First-principles data

Crystal & Symmetry & System & Theory & Average volume per atom [Å^3/atom] & observed \\
\hline
rhombohedral GaAlSb2 & R3m, no. 160 & - & PBE+D3(BJ) & 29.2 & - \\
trigonal ScGaAl2N4 & P3m1, no. 156 & - & PET-OMAD-S (machine-learned potential) & 11.6 & - \\
orthorhombic MoO3 & Cmcm, no. 63 & - & rev-vdW-DF2 & 12.7 & MoO3 (Pnma): volume = 12.68 Å³/atom (293 K, diffraction) \\
rhombohedral MgNi3O4 & R-3m, no. 166 & (11-20) plane strained biaxially by +2.4% & PET-OMat-S (machine-learned potential) & 9.8 & - \\
monoclinic W2MoS3Se3 & Cm, no. 8 & (001) plane strained biaxially by +1.6% & PBE+D3(BJ) & 19.1 & - \\
RhCo & R-3m & -2% biaxial strain in the (11-20) plane & PBEsol & 11.8 & - \\
wurtzite AlP & - & - & r²SCAN+D3(BJ) & 20.3 & - \\
tetragonal PdNi2Si3 & P4mm, no. 99 & - & MACE-MPA-0 (machine-learned potential) & 12.4 & - \\